formula; space group; case; functional; remark; result; measured
trigonal GeSi2; P-3m1, #164; substitutional gallium on the germanium site (Ga_{Ge}), biaxially strained by +1% in the (0001) plane ({111} in cubic notation), substituted fraction 1/8; DFT-PBEsol; -; "a-axis lattice constant 3.934 Å; lattice parameter c 9.511 Å; mean dopant–neighbour distance over the 4 closest atoms 2.410 Å; relative variation of the volume per atom 0.394 %"; -
AuGaTe2; P3m1; Zn substituting for Ga, 11.1% Zn; DFT-PBE; -; "a-axis lattice constant 4.493 Å; lattice parameter c 7.262 Å; mean dopant–neighbour distance over the 4 closest atoms 2.759 Å; relative variation of the volume per atom -0.805 %"; -
tetragonal Li2ClBr; P4/mmm, #123; (110) slab, 10.7 Å thick film; HSE06@PBE; -; valence band maximum below the vacuum level 7.8 eV; -
trigonal ZnMg2O3; P-3m1, #164; substitutional gold on the zinc site (Au_{Zn}), 1 of 4 replaced; PBE+D3(BJ); doubtful: it includes the strain energy of another functional's geometry; ΔE_sub 4.9 eV; -
rhombohedral Sb2SSeTe; R3m, #160; two-dimensional structure, N = 3 layers; HSE06@PBE; doubtful; CBM depth below vacuum 4.3 eV; -
BaPtSi3; I4mm; (100) surface, 8.8 Å film; DFT-PBEsol; doubtful; electronic DOS in a window of about ±0.2 eV centered on the Fermi energy 0.388 states/eV per atom; -
trigonal YLa3O6; P3m1, #156; (11-20) slab, 3.8 Å thick film; DFT-PBEsol; -; surface energy σ 1.0 J/m^2; -
tetragonal GaSb; I-4m2, #119; -; PET-MAD-S 1.6 (machine-learned potential); -; ΔEf 0.1 eV/atom; GaSb (zincblende, F-43m): formation enthalpy = -43.9 kJ/mol (300 K)
fluorite-type CoSi2; -; (111) slab, 12.4 Å thick film; vdW-DF; doubtful: it includes the strain energy of another functional's geometry; surface energy σ 1.4 J/m^2; -
hexagonal Ba3N; P63/mcm, #193; substitutional lanthanum on the barium site (La_{Ba}), 1 of 18 replaced; r2SCAN+D4; -; electronic DOS in a window of about ±0.4 eV centered on the Fermi energy 0.828 states/eV per atom; -
Li4Mg; C2/m; -; MEAM (force field); without LO-TO splitting; ω_max(Γ) 485 cm^-1; -
rhombohedral AlCuLi2As2; R3m, #160; (11-20) slab, 4.1 Å thick film; DFT-PBE; doubtful: it includes the strain energy of another functional's geometry; surface energy σ 0.5 J/m^2; -
SnBi; -; (001) film, about 10 Å thick, with Ga for the outermost Sn; DFT (LDA); -; electronic DOS in a window of about ±0.2 eV centered on the Fermi energy 0.475 states/eV per atom; -
In2TeSe; Cm; -; r2SCAN+D3(BJ); -; volume 33 Å³/atom; -
trigonal PtSTe; P-3m1, #164; -; RPBE; -; electronic DOS in a window of about ±0.4 eV centered on the Fermi energy 0.430 states/eV per atom; -
InAlO3; R32; Sn substituting for In, 12.5% Sn; DFT (r2SCAN); -; "calculated widest DOS gap near the Fermi level EF 2.890 eV; calculated HOMO-LUMO gap 0.000 eV"; -
InSbSTe2; R3m; sheet, 1 layer; PBEsol+D3(BJ); doubtful; valence band maximum below the vacuum level 5.5 eV; -
Al3GaP4; Cm; (010) surface, 9.6 Å film; DFT-PBE; -; calculated Eg^dir 1.931 eV; -
L12 TiPt3; Pm-3m; (111) surface, 13.5 Å film; rev-vdW-DF2; -; workfunction 5.5 eV; work function = 5.02 eV (single crystal, (111) face, ultraviolet photoelectron spectroscopy)
cubic SiGe7; P-43m, #215; -; DFT-PBE; -; "highest Γ-point phonon frequency of the simulation cell 364.6 cm^-1; ΔH_mix from the Fd-3m end members Si and Ge 10.80 meV per atom"; -
Bi-I; -; (11-20) slab, 4.6 Å thick film; DFT-PBE; -; "mean nearest-neighbor separation 3.078 Å; film thickness t from the outermost nuclear positions 1.933 Å; smallest interatomic separation 3.078 Å"; -
orthorhombic TiZr2HfN4; Cmmm, #65; substitutional carbon on the nitrogen site (C_{N}) (next to 2 Hf, 2 Ti and 2 Zr), with 25% carbon; DFT (r2SCAN); -; electronic DOS in a window of about ±0.4 eV centered on the Fermi energy 0.312 states/eV per atom; -
SbBr3; R-3; sheet, 3 layers; r2SCAN+D4; -; valence band maximum below the vacuum level 6.9 eV; -
tetragonal NiCoNbSi2; I-4m2, #119; -; SevenNet-0 (machine-learned potential); doubtful: it relaxed to a cell whose proportions differ from the given one's by over 8%; volume 13 Å³/atom; -
orthorhombic AlGa3As4; I222, #23; neutral antisite aluminum on the arsenic sublattice (Al_{As}), in-plane strain: +0.5% biaxial, plane: (100), cell size: 32 atoms, μi = μi(pure element); PET-OMAD-S (machine-learned potential); -; defect formation enthalpy ΔHf 2.5 eV; -
monoclinic Sn2Ge3S2Te3; Cm, #8; (010) slab, 4.1 Å thick film; DFT-PBEsol; -; CBM depth below vacuum 3.8 eV; -
monoclinic Ge2STe; Cm, #8; (010) slab, 17.9 Å thick film; HSE03; -; CBM depth below vacuum 4.0 eV; -
orthorhombic MoWN2; Pmm2, #25; -; LAK; -; electronic DOS in a window of about ±0.4 eV centered on the Fermi energy 0.512 states/eV per atom; -
tetragonal ZnMgO2; P-4m2, #115; -; DFT (LDA); -; "shear modulus (VRH average) 43.71 GPa; polycrystalline Young's modulus (Hill) 119.2 GPa; E_mix (ref. ZnO and MgO, both F-43m) -13.91 meV per atom"; -
monoclinic PtSnSe4; P2/m, #10; two-dimensional structure, N = 2 layers; PBE+D3(BJ); -; valence band maximum below the vacuum level 5.3 eV; -
WMo3C4; Imm2; (100) surface, 7.2 Å film; r2SCAN+SOC; doubtful: it includes the strain energy of another functional's geometry; surface energy σ 3.7 J/m^2; -
tetragonal NbP; I41md, #109; (110) slab, 5.9 Å thick film; LAK; -; valence band maximum below the vacuum level 3.8 eV; -